First-principles data

Au₁₄AgAl (P4/mmm), neutral Ag-on-Au antisite (Ag(Au)) (site 4 of 5), 32 atoms/cell by vdW-DF -> N(E) within ~0.4 eV of EF 0.287 states/eV per atom
Ba₂AuP (I4/mmm) by r2SCAN -> C44 18.63 GPa, Poisson's ratio νH in the Hill approximation 0.262, polycrystalline longitudinal elastic wave velocity vl 3.264 km s⁻¹, aggregate shear-wave velocity VS 1.854 km s⁻¹, θD^el 196.3 K
Sr2CaPd4In3 (P-4m2), neutral In vacancy (5-fold site), 30-atom cell by r2SCAN -> N(E) within ~0.4 eV of EF 0.491 states/eV per atom
Mg₈HfZr₃Pb₄ (I4/mmm) by PET-MAD-S 1.6 (machine-learned potential) -> cell volume per atom 22.3 Å3/atom
Au₃InSbBi (P2₁/m), neutral Bi vacancy (V(Bi)), 24 atoms/cell by HSE06 -> N(E) within ~0.4 eV of EF 0.345 states/eV per atom
Ru₂CoNi₂Al₃ (R3m), neutral Ru vacancy (V(Ru)) (14-fold site), 32-atom supercell, elemental reference states by r2SCAN -> formation energy 1.11 eV
B11 TiAg by MACE-MPA-0 (machine-learned potential) -> cell volume per atom 17.6 Å3/atom; vs experiment: TiAg (P4/mmm): volume 17.17 Å³/atom (diffraction)
Ta2Mo4C5 (P1) by r2SCAN -> cell volume per atom 11.6 Å3/atom